Simulation summary

crystal, space group, system, method, remark, result, measured
BaCo5La2NiSi6, "I-4m2, tetragonal", -, r2SCAN meta-GGA, -, density 6.02 g cm⁻³; energy relative to competing phases 20 meV per atom; energy of cohesion 5.00 eV per atom; density of states at the Fermi energy 0.48 per eV per atom, -
inverse perovskite Ba3OSi, -, -, r2SCAN+rVV10, -, bulk modulus B 33 GPa, -
Bi2O5Zr, "Pnma, orthorhombic", -, HSE06 hybrid DFT, -, calculated smallest valence-to-conduction band separation at the same k-point 2.46 eV; calculated E_gap with SO coupling 2.09 eV; density 9.17 g cm⁻³; energy relative to competing phases 77 meV per atom, -
B15Cu16PS32, "P-4, tetragonal", -, r2SCANh, -, calculated electronic band gap 1.40 eV, -
Ge3RhRu2(310) surface, "P212121, orthorhombic", -, r2SCAN meta-GGA, -, E_surf 1.45 J m⁻², -
NbO4Ru, "I41md, tetragonal", -, r2SCAN meta-GGA, -, largest atomic magnetic moment 0.59 Bohr magnetons; μ_0M 0.17 T; absolute value of the spin polarization at E_F 100 %; energy by which FM order is favored over the best competing order 4.2 meV per magnetic atom, -
Dy2O3, R-3c, (01-12) surface, r2SCAN meta-GGA, -, E_surf 1.23 J m⁻², -
AlGa2P3(11-22) surface, "P3m1, trigonal", -, r2SCAN meta-GGA, -, E_surf 1.18 J m⁻², -
TbCrSi, P4/nmm, (001) surface, r2SCAN meta-GGA, -, vacuum work function 2.77 eV, -
diopside (CaMgO6Si2), "C2/c, monoclinic", "gap: HSE06, wavelength: 589, thickness: 500", "an independent-particle absorption spectrum (r2SCAN+rVV10, shifted to HSE06's gap)", -, calculated offset of the absorption edge above E_g 0.12 eV; n(589 nm) 1.68; double refraction for 589 nm light 0.031, "refractive index 1.695 (powder, white light), size of the birefringence 0.029 (diopside, single crystal, natural gem material)"
BaLu2O4, "Pnma, orthorhombic", -, HSE06 hybrid DFT, -, calculated smallest valence-to-conduction band separation at the same k-point 4.71 eV; calculated E_gap with SO coupling 4.69 eV; density 8.78 g cm⁻³; energy relative to competing phases 0 meV per atom, -
Mg2Ni3Pt, "Cmcm, orthorhombic", Va_Mg[0], r2SCAN meta-GGA, -, total magnetic moment change ΔM upon vacancy formation 0.78 Bohr magnetons, -
Li2O7Sn3, "C2, monoclinic", -, HSE06 hybrid DFT, -, calculated smallest valence-to-conduction band separation at the same k-point 3.53 eV, -
AlNbNi(100) surface, "F-43m, cubic", NSP calculation, r2SCAN meta-GGA, may be polar, E_surf 2.45 J m⁻², -
Mg5O15Ta4, "P1, triclinic", -, DFT (PBEsol), -, E_form -2.86 eV per atom, -
AlMn3, "I4/mmm, tetragonal", -, r2SCAN meta-GGA, -, average volume per atom 13.4 Å³ per atom, -
B6BiCdHf4, "P3m1, trigonal", -, DFT (PBEsol), -, magnetic moment per atom 0.00 μ_B/atom, -
NiO4W, "P2/c, monoclinic", -, "r2SCAN+U, with HSE06's ε∞", -, ω_max(Γ) with LO–TO splitting 902 cm⁻¹, -
Ba7Bi4IrO20Rh3Sr, "P1, triclinic", -, r2SCAN+rVV10, -, bulk modulus B 91 GPa, -
O14PdPt3Sc4, "R-3m, rhombohedral", -, DFT (PBEsol), -, density 7.71 g cm⁻³; energy relative to competing phases -2 meV per atom, -
Bi2CdCl2O4Zn, "Pm, monoclinic", -, r2SCAN+D4, -, E_form -1.44 eV per atom, -
Co5Ga2As2, R-3m, "(0001) surface, slab: large", r2SCAN meta-GGA, -, COOH adsorption energy (r2SCAN) -0.03 eV; HCOO adsorption energy (r2SCAN) -0.02 eV; ΔE_ad(COOH) − ΔE_ad(HCOO) from DFT with r²SCAN 0 eV, -
SbSeSi, "Pnna, orthorhombic", -, r2SCAN+rVV10, -, density 4.42 g cm⁻³; energy of cohesion 3.64 eV per atom, -
B82 InNi2(11-23) surface, -, NSP calculation, DFT (PBEsol), -, vacuum work function 4.43 eV, -
As2PaRb, "R-3m, rhombohedral", -, r2SCAN meta-GGA, -, average volume per atom 31.6 Å³ per atom, -
AsCaFZn, "P4/nmm, tetragonal", -, r2SCAN meta-GGA, -, E_form -2.07 eV per atom, -
MoSe3TeW(021) surface, "Pmn21, orthorhombic", -, r2SCAN meta-GGA, may be polar, E_surf 0.79 J m⁻², -
O3PtSr, "R-3, rhombohedral", -, r2SCAN meta-GGA, -, Wulff shape elongation 1; flatness of the Wulff polyhedron 1.41; Wulff area fraction of the main facet family 35 %; weighted surface energy γ̄ (Wulff shape) 0.88 J m⁻²; 5 nm particle formation energy -1.516 eV per atom; equilibrium morphology sphericity 0.91, -
SnGeClF3, P213, -, "derived from HSE06, and from the study of self-trapping (r2SCAN+rVV10, with the carrier's self-interaction removed), with any spin-orbit correction", -, "calculated bandgap with any SOC correction, minus the depth of the hole polaron level 1.78 eV", -
CsCu7, "P-3m1, trigonal", -, r2SCAN+rVV10, -, E_form 0.07 eV per atom, -
CaS10Sc8Si, "P-1, triclinic", -, r2SCAN meta-GGA, -, G-modulus 51 GPa; elastic modulus 124 GPa, -
As2Ba3S6, "R3c, rhombohedral", -, "r2SCAN, without spin-orbit coupling, averaged at 300 K, over all directions", -, average hole effective mass 2.24 m_0, -